{"formula": "CdMgSe2", "sg": "P-4m2", "case": "-3.6% (001) biaxial strain, out-of-plane dimension fixed", "xc": "HSEsol", "calculated band-gap energy [eV]": 2.54}
{"formula": "Al2Cu2IrNiW2", "sg": "P-4m2", "xc": "DFT-HSE06", "calculated band-gap energy [eV]": 0.00}
{"formula": "Na2S3Si", "sg": "Cmc21", "case": "constrained to the Ag2SiS3 lattice", "xc": "DFT-r2SCAN", "calculated band-gap energy [eV]": 3.41}
{"formula": "Al2AsIn3Sb4", "sg": "R3m", "case": "pressurized to 0.5 GPa", "xc": "DFT-PBEsol", "calculated band-gap energy [eV]": 0.00}
{"formula": "Pt2VW", "sg": "Cmmm", "xc": "DFT-HSE06", "calculated band-gap energy [eV]": 0.00}
{"formula": "TlBiCl6", "sg": "P312", "xc": "MN12-SX", "calculated band-gap energy [eV]": 3.04}
{"formula": "In2Ga4As3NSb2", "sg": "P1", "xc": "HSE12", "calculated band-gap energy [eV]": 0.16}
{"formula": "AsTe2", "sg": "C2/m", "xc": "DFT (LDA)", "calculated band-gap energy [eV]": 0.00}
{"formula": "SnSi4C5", "sg": "I-4", "xc": "DFT-r2SCAN", "calculated band-gap energy [eV]": 1.98}
{"formula": "GeORu2", "sg": "R3m", "xc": "PBEsol+DMFT", "calculated band-gap energy [eV]": 0.00}
{"formula": "Au3GeSr2", "sg": "R-3m", "case": "+1.5% (0001) biaxial strain, out-of-plane dimension fixed", "xc": "DFT-HSE06", "calculated band-gap energy [eV]": 0.00}
{"formula": "Al2NbTi", "sg": "P4/mmm", "xc": "MS1", "calculated band-gap energy [eV]": 0.00}
{"formula": "BGa2P3", "sg": "P3m1", "case": "-2.25% (0001) biaxial strain, out-of-plane dimension fixed", "xc": "DFT-HSE06", "calculated band-gap energy [eV]": 1.36}
{"formula": "AlCuSTe", "sg": "Cc", "case": "biaxial ε∥ = +2%, (001) plane", "xc": "evGW@r²SCAN", "calculated band-gap energy [eV]": 2.18}
{"formula": "HfS4Se2Ti2", "sg": "P-3m1", "xc": "DFT (LDA)", "calculated band-gap energy [eV]": 0.00}
{"formula": "AuO2F6", "sg": "P-1", "case": "at 3 GPa", "xc": "HSE06+D3(BJ)", "calculated band-gap energy [eV]": 2.21}
{"formula": "Al2GeN4Zn", "sg": "Pm", "xc": "QSGW", "calculated band-gap energy [eV]": 4.14}
{"formula": "NbNiSn", "sg": "F-43m", "case": "pressurized to 1.5 GPa", "xc": "HSE12s", "calculated band-gap energy [eV]": 0.00}
{"formula": "AgIO3", "sg": "R3m", "measured": "AgIO3 (Pca21): band gap 3.4 eV (approximate value)", "xc": "evGW0@r²SCAN", "calculated band-gap energy [eV]": 3.39}
{"formula": "monoclinic BaBiO3", "sg": "C2/m", "xc": "DFT-PBEsol", "remark": "doubtful: the gap is so narrow that the bands may be crossed or inverted", "calculated band-gap energy [eV]": 0.02}
{"formula": "Rb2BaThS4", "sg": "P2/m", "case": "on the lattice of Rb2BaThSe4", "xc": "DFT-HSE06", "calculated band-gap energy [eV]": 3.30}
{"formula": "AuCMo2", "sg": "R-3m", "case": "constrained to the Nb2AuC lattice", "xc": "DFT-HSE06", "calculated band-gap energy [eV]": 0.00}
{"formula": "TaW5", "sg": "Cmmm", "case": "-1.2% uniaxial strain along [001]", "xc": "DFT-HSE06", "calculated band-gap energy [eV]": 0.00}
{"formula": "Pd3Zn", "sg": "I4/mmm", "xc": "rSCAN", "calculated band-gap energy [eV]": 0.00}
{"formula": "In3MgO", "sg": "Pm-3m", "xc": "BEEF-vdW", "calculated band-gap energy [eV]": 0.00}
{"formula": "HfS2", "sg": "Fd-3m", "measured": "HfS2 (P-3m1): band gap 1.9 eV", "xc": "DFT-HSE06", "calculated band-gap energy [eV]": 1.42}
{"formula": "Na2In4I3Cl3", "sg": "C2", "xc": "r²SCANh", "calculated band-gap energy [eV]": 2.18}
{"formula": "BiO6ScZn2", "sg": "R3", "xc": "DFT-HSE06", "calculated band-gap energy [eV]": 2.92}
{"formula": "H2InK", "sg": "Cmcm", "xc": "rSCAN", "calculated band-gap energy [eV]": 1.33}
{"formula": "Ba2STe", "sg": "R3m", "xc": "DFT-HSE06", "calculated band-gap energy [eV]": 2.46}
{"formula": "CaN2Sn", "sg": "P4/nmm", "measured": "CaN2Sn (R-3m): band gap 2.3 eV (UV-vis diffuse reflectance)", "xc": "WC", "calculated band-gap energy [eV]": 0.62}
{"formula": "AlAuCd2S4", "sg": "I-42m", "xc": "DD-RSH-CAM", "calculated band-gap energy [eV]": 2.27}